Task: estimate the DFT (r2SCAN) result for Be2SnSiSb3As (P1).
Answer: m_e* 0.26 m₀

Q: What does r2SCAN+SOC give for a neutral Pd_{Zn} center (14-fold site) in Pd-Zn-Ga-Sn compound Pd₄Zn₂GaSn (P4/mmm) (32-atom cell) (remark: doubtful: the average over energy may be far from the value at the Fermi level itself, and can even change the other way)?
A: The density of states N(E) averaged over approximately E_F ± 0.4 eV is 0.345 states/eV per atom.

Task: estimate the BEEF-vdW result for a (010) slab of uranium monosilicide (USi) (Pnma) (5.2 Å film).
Answer: workfunction 4.0 eV

Q: What does DFT (r2SCAN) give for the Mn-Fe-Co-Ni compound Mn₄Fe₈CoNi (C2)?
A: The cell volume per atom is 13 Å^3/atom.

Q: What does DFT (r2SCAN) give for the V-Ni-Pt compound V₆NiPt₃ (Amm2)?
A: The calculated VBM–CBM gap is 0.0 eV.

Task: estimate the hybrid DFT (HSE06) result for the iron copper oxide FeCuO (P4/nmm) (remark: not the ground state; doubtful: it includes the strain energy of another functional's geometry).
Answer: enthalpy of formation -0.6 eV/atom

Q: What does hybrid DFT (HSE06) give for potassium iodate (KIO₃) (R3c)?
A: The calculated widest gap in the density of states around E_F is 4.273 eV and the calculated occupied-unoccupied gap is 4.273 eV.
In experiments on KIO3 (P1), the optical gap is 4.02 eV (single crystal, 298 K, optical absorption edge).

Q: What does DFT (r2SCAN) give for a Pd_{Al} center (site 2 of 2) in D022 tantalum trialuminide (I4/mmm) (1 in 27)?
A: The length of lattice vector a is 3.822 Å, the unit-cell edge length c is 8.587 Å, the mean dopant–neighbour distance over the 12 closest atoms is 2.781 Å and the atomic volume change ΔΩ/Ω_0 is 0.239 %.

Q: What does DFT-PBEsol give for the (101) surface of FeCoPd4 (P4/mmm) (10.5 Å film)?
A: The γ_surf is 2.1 J m-2.

Task: estimate the DFT (r2SCAN) result for a Fe_{Ti} center in geikielite (magnesium metatitanate) (R3̄) (1 in 8) (remark: doubtful: the run may have ended in a false, metastable or unconverged electronic or spin state).
Answer: total magnetic moment per cell 4 Bohr magnetons and largest single-site spin moment (m_max) 3.334 Bohr magnetons

Task: estimate the DFT-PBEsol result for Ag₂CaGeF₈(010) (Cmmm) (11.4 Å film).
Answer: E_vac − E_VBM 6.2 eV

Q: What does hybrid DFT (HSE06) give for a (100) slab of lanthanum vanadate (LaVO₄) (P4/nbm) (11.5 Å film)?
A: The calculated VBM–CBM gap is 4.4 eV.
Measurements on bulk LaVO4 (monoclinic monazite, P21/c) find a band gap of 3.5 eV (powder).

Q: What does r2SCAN+D3(BJ)-ATM give for an In_{Al} center (next to 1 N) in Al₃Ga₂N₃P₂ (R3m) (1 in 12)?
A: The density of states N(E) averaged over approximately E_F ± 0.4 eV is 0.070 states/eV per atom.

Task: estimate the DFT (LDA) result for a Sb_{S} center (site 3 of 8) in niobium tin sulfide NbSn₃S₈ (P3m1) (1 in 24) (remark: doubtful: it includes the strain energy of another functional's geometry).
Answer: substitution energy E_sub 2.2 eV

Task: estimate the DFT (r2SCAN) result for the yttrium rhodium gallium silicide YRh₂GaSi (P4/nmm).
Answer: length of lattice vector a 4.085 Å and unit-cell edge length c 10.14 Å

Task: estimate the r2SCAN+SOC result for ordered NbW₀.₅Mo₀.₅ (P4/mmm).
Answer: density of states N(E) averaged over approximately E_F ± 0.4 eV 0.650 states/eV per atom

Task: estimate the OFR2 result for the Pb-Ga compound Pb₇Ga₂ (P3̄1m).
Answer: enthalpy of formation 0.1 eV/atom

Task: estimate the optB88-vdW result for a slab model of the (100) surface of barium thioaluminate (BaAl₂S₄) (about 8 Å thick (on the ordered crystal's own axes), with Te for the outermost S).
Answer: E_vac − E_VBM 5.8 eV

Q: What does PET-OMat-S (machine-learned potential) give for the lanthanum ruthenium telluride La₃RuTe (C2/m) (remark: without LO-TO splitting)?
A: The highest Γ-point phonon frequency is 142 cm-1.

Q: What does r2SCAN0 give for Ba3SrCu2Si4O14 (Cm)?
A: The cell volume per atom is 15 Å^3/atom.

Q: What does DFT (r2SCAN) give for a S_{As} center in lithium radium silver arsenide LiRaAgAs₂ (I4̄m2) (1 in 10)?
A: The length of lattice vector a is 4.608 Å, the unit-cell edge length c is 11.20 Å, the mean dopant–neighbour distance over the 5 closest atoms is 2.773 Å and the atomic volume change ΔΩ/Ω_0 is 0.297 %.

Q: What does HSEsol give for SrSbO₂Cl(010) (P2₁/m) (6.2 Å film) (remark: doubtful: it includes the strain energy of another functional's geometry)?
A: The γ_surf is 0.5 J m-2.

Task: estimate the PBEsol+SOC result for TaMoWReSe8 (Pmm2).
Answer: calculated VBM–CBM gap 0.0 eV

Q: What does DFT (r2SCAN) give for a (110) slab of Mn-Fe-Pd-Ni compound Mn₂FePdNi₂ (P4mm) (3.9 Å film) (remark: doubtful)?
A: The spin polarization near the Fermi level is -41.65 %.